{"formula": "Cs2S", "sg": "P42/mnm", "xc": "r²SCAN+rVV10", "E_form [eV per atom]": -1.1, "measured": "Cs2S (Pnma): formation enthalpy = -339 kJ/mol (298 K)"}
{"formula": "HgAgOBr", "sg": "P2₁/c", "xc": "r²SCAN+rVV10", "E_form [eV per atom]": -0.4}
{"formula": "CdNaCsO₂", "sg": "C2/m", "xc": "DFT-r2SCAN", "E_form [eV per atom]": -1.3}
{"formula": "GaPtHf", "sg": "P6₃/mmc", "xc": "DFT-r2SCAN", "E_form [eV per atom]": -1.0}
{"formula": "Mo₂MgBaO₈", "sg": "P-3m1", "xc": "DFT-HSE06", "E_form [eV per atom]": -2.4}
{"formula": "Pt₂LiO₄", "sg": "C2/c", "xc": "DFT-r2SCAN", "E_form [eV per atom]": -0.9}
{"formula": "Cd₃Se₃I₄", "sg": "Pm", "xc": "DFT-HSE06", "E_form [eV per atom]": -0.6}
{"formula": "calcium carbonate", "sg": "P4₁", "xc": "DFT-r2SCAN", "E_form [eV per atom]": -2.4, "measured": "CaCO3 (R-3c): formation enthalpy = -1208 kJ/mol (298.15 K, Holland-Powell assessment of calorimetry and phase equilibria)"}
{"formula": "beta-tridymite-type beryllium fluoride", "sg": "P6₃/mmc", "xc": "DFT-r2SCAN", "E_form [eV per atom]": -3.5, "measured": "BeF2 (α (hexagonal, α-quartz type)): formation enthalpy = -245.4 kcal/mol (298 K, calorimetry plus transition enthalpy)"}
{"formula": "Zn₃Ni₂Ca", "sg": "P6/mmm", "xc": "DFT-PBE", "E_form [eV per atom]": -0.3}
{"formula": "Rb3BiBr6", "sg": "R-3c", "xc": "DFT-PBE", "E_form [eV per atom]": -1.4}
{"formula": "LaMn2Ni3", "sg": "P6/mmm", "xc": "DFT-r2SCAN", "E_form [eV per atom]": -0.2}
{"formula": "TaLa₂RbO₆", "sg": "P-31m", "xc": "DFT-HSE06", "E_form [eV per atom]": -3.0}
{"formula": "Co₂MgSc₂", "sg": "P4/mbm", "xc": "DFT-PBE", "E_form [eV per atom]": -0.2}
{"formula": "CuLiS", "sg": "Pnma", "xc": "DFT-r2SCAN", "E_form [eV per atom]": -0.8}
{"formula": "RhNb", "sg": "P4/mmm", "xc": "DFT-PBE", "E_form [eV per atom]": -0.4}
{"formula": "Mg2RuCd", "sg": "Fm-3m", "xc": "r²SCAN+rVV10", "E_form [eV per atom]": 0.0}
{"formula": "SnIr₂SrAs", "sg": "P4/nmm", "xc": "DFT-r2SCAN", "E_form [eV per atom]": -0.6}
{"formula": "SnCdLi₂S₄", "sg": "I-42m", "xc": "DFT-r2SCAN", "E_form [eV per atom]": -1.0}
{"formula": "Co₃O₅B", "sg": "P2/m", "xc": "r²SCAN+U", "E_form [eV per atom]": -1.7}
{"formula": "lanthanum yttrium sulfide", "sg": "Pnma", "xc": "r²SCAN+rVV10", "E_form [eV per atom]": -2.5}
{"formula": "FeW₃B₄", "sg": "Pmm2", "xc": "DFT-r2SCAN", "E_form [eV per atom]": -0.3}
{"formula": "AuNaTe", "sg": "P6₃/mmc", "xc": "HSE06+D3", "E_form [eV per atom]": -0.6}
{"formula": "Zr₂La₃SbSe₂", "sg": "P4/mmm", "xc": "DFT-PBE", "E_form [eV per atom]": -1.2}